Simulation summary

Task: estimate the r2SCAN result for Cs2AgGaF6 (No. 225).
Answer: magnetization M 0.00 μ_B/atom

Q: What does r2SCAN give for LiZnInP2 (No. 115)?
A: The enthalpy of formation is -0.52 eV/atom.

Task: estimate the r2SCAN result for MoN (No. 187).
Answer: bulk modulus B0 369 GPa
Measurements on MoN (P63mc) find a bulk modulus of 360 GPa (polycrystal, ultrasonic velocities).

Q: What does HSE06 give for BaCdO2 (No. 62)?
A: The theoretical minimum direct energy gap is 2.39 eV.

Task: estimate the r2SCAN result for RbMn3O6 (No. 63).
Answer: enthalpy of formation -2.08 eV/atom

Task: estimate the PBEsol+DMFT at 600 K with a fixed double counting, paramagnetic result for Ti3V3Sn2 (No. 155) (double counting: fixed, kelvin: 600).
Answer: theoretical paramagnetic-phase band gap from dynamical mean-field theory 0.0 eV, mass renormalisation factor within DMFT 1.7, linear specific-heat coefficient γ (DMFT, per f.u.) 65.1 mJ/(mol K²), maximum single-axis long-lived local moment of the paramagnetic phase from DMFT 1.0 μB and maximum instantaneous local moment along a single axis (DMFT) 2.16 μB

Q: What does r2SCAN give for Hf2GeO6 (C2/c)?
A: The bulk modulus B0 is 214 GPa.

Task: estimate the r2SCANh result for Pb2TiGeO6 (No. 99).
Answer: magnetization M 0.00 μ_B/atom

Task: estimate the PBE result for CoRhIn2 (No. 123).
Answer: magnetization M 0.00 μ_B/atom

Q: What does PBEsol+DMFT at 600 K with a fixed double counting, paramagnetic give for Fe3Ir3Ga2 (No. 122)?
A: The theoretical paramagnetic-phase band gap from dynamical mean-field theory is 0.0 eV, the maximum instantaneous local moment along a single axis (DMFT) is 2.90 μB and the maximum single-axis long-lived local moment of the paramagnetic phase from DMFT is 2.7 μB.

Q: What does optB86b-vdW give for SbBr5 (P63/mmc)?
A: The mean atomic volume is 36.3 Å³/atom.

Q: What does DD-RSH-CAM with spin-orbit coupling give for Na4HgP2 (R-3m)?
A: The theoretical difference between the lowest direct and fundamental band gaps (E_dir − Eg) in DD-RSH-CAM is 0.22 eV.

Task: estimate the r2SCAN result for Sc2ON (I41/amd).
Answer: bulk modulus B0 202 GPa

Q: What does r2SCAN give for Bi2CoTcO6 (No. 146)?
A: The D_calc is 8.75 g/cm^3, the energy above the lowest-energy combination of other phases is 55 meV/atom and the cohesive energy Ec is 4.60 eV/atom.

Task: estimate the r2SCAN+rVV10 result for TiRuP (No. 189).
Answer: enthalpy of formation -1.11 eV/atom

Task: estimate the PBE result for perovskite SmCrO3 (remark: 4f moments left out).
Answer: largest site-resolved magnetic moment 2.25 μB, volume magnetization μ0M 0.00 T and energy gain of the FM state over the most stable alternative spin configuration -58 meV per magnetic atom

Q: What does r2SCAN+D4 give for S3O4F6 (No. 8)?
A: The magnetization M is 0.00 μ_B/atom.

Q: What does r2SCAN give for BiFeO3 (No. 15)?
A: The mean atomic volume is 15.8 Å³/atom.
Measurements on BiFeO3 (R3c) find a volume of 12.46 Å³/atom (298 K, diffraction).

Task: estimate the r2SCAN result for BaMn2(PO4)2 (No. 1).
Answer: magnetization M 0.00 μ_B/atom

Task: estimate the HSE06 result for Ag3NiF6 (No. 51).
Answer: Eg (HSE06) 2.11 eV

Task: estimate the r2SCAN+rVV10 result for HgCdAsI (P2/m).
Answer: theoretical bandgap 1.45 eV

Task: estimate the PBEsol result for WO2Cl2 (No. 42).
Answer: enthalpy of formation -1.67 eV/atom
In the lab, WO2Cl2 (phase not stated) shows a formation enthalpy of -791 kJ/mol (single crystal).

Q: What does r2SCAN give for LuRh3B2 (No. 191)?
A: The enthalpy of formation is -0.76 eV/atom.

Task: estimate the r2SCAN result for Th2AlAs (No. 63).
Answer: enthalpy of formation -0.95 eV/atom

Q: What does r2SCAN give for HfTaN3 (No. 63)?
A: The magnetization M is 0.00 μ_B/atom.

Q: What does r2SCAN+rVV10 give for Na6BiAs (No. 129)?
A: The theoretical bandgap is 0.47 eV.

Q: What does r2SCAN give for MgTiNi2 (No. 225)?
A: The magnetization M is 0.00 μ_B/atom.

Q: What does r2SCAN give for CuCdPS4 (No. 82)?
A: The D_calc is 3.63 g/cm^3, the energy above the lowest-energy combination of other phases is -3 meV/atom and the cohesive energy Ec is 3.36 eV/atom.

Q: What does r2SCAN give for ellisite (Tl3AsS3) (No. 160)?
A: The D_calc is 6.72 g/cm^3, the energy above the lowest-energy combination of other phases is 6 meV/atom and the cohesive energy Ec is 2.97 eV/atom.
In the lab, Tl3AsS3 (R3m) shows a density of 7.18 g/cm³ (ellisite, calculated from X-ray cell).

Q: What does r2SCAN give for Cs3Ca2Cl7 (No. 139)?
A: The D_calc is 2.96 g/cm^3, the energy above the lowest-energy combination of other phases is -1 meV/atom and the cohesive energy Ec is 3.83 eV/atom.

Task: estimate the r2SCAN result for FeCo2Ir5 (C2/m).
Answer: theoretical bandgap 0.00 eV

Task: estimate the r2SCAN result for Li2ZnSiO4 (I-42m).
Answer: D_calc 3.56 g/cm^3, energy above the lowest-energy combination of other phases 15 meV/atom and cohesive energy Ec 5.06 eV/atom